First-principles data

Q: What does r²SCAN+rVV10 give for HfSiO4 (I4_1/amd, no. 141)?
A: The volume per atom is 10.7 Å³/atom.
In experiments on it, the volume is 10.73 Å³/atom (diffraction).

Q: What does DFT-r2SCAN give for IrTaO4 (I41md)?
A: The volume per atom is 11.3 Å³/atom.